Calculated properties

| Crystal | Space group | Theory | Result | measured |
|---|---|---|---|---|
| ScCsI4 | I-4, #82 | r2SCAN+rVV10 | E_compound − E_competing phases 104 meV per atom | - |
| HgPd3 | I4/mmm, #139 | DFT (r2SCAN) | formation energy per atom -0.17 eV/atom | - |
| Sn2AlPt2 | P-4m2, #115 | DFT (PBEsol) | formation energy per atom -0.39 eV/atom | - |
| Rb2S2 (rubidium disulfide) | P-62m, #189 | r2SCAN+rVV10 | calculated band gap E_g 1.84 eV | - |
| PbGaO4B | Pnma, #62 | DFT (r2SCAN) | m_e* 0.86 m0 | - |
| HgAsO3 | P-31m, #162 | an independent-particle absorption spectrum (r2SCAN, shifted to HSE06's gap) | birefringence value (Δn) at λ = 589 nm 0.348; 589 nm refractive index 2.09; calculated optical absorption edge minus bandgap 0.36 eV | - |
| BS (boron monosulfide) | C2/m, #12 | r2SCAN+rVV10 | effective hole mass m_h* along the direction of largest mass 2.81 m0; splitting between the top two valence bands at the VBM 0.60 eV; smallest splitting between the lowest and next conduction bands near the conduction band minimum 0.31 eV; minimum energy spacing between the highest and second-highest valence bands near the band edge 0.50 eV | BS (R-3m): hole mass 0.93 m_e (in the basal plane, 295 K, micro-ARPES) |
| AlThSm2C | P4_2/mmc, #131 | PBEsol, at 300 K with vibrations | PBEsol volume at 300 K including vibrational effects 24.62 Å³ per atom | - |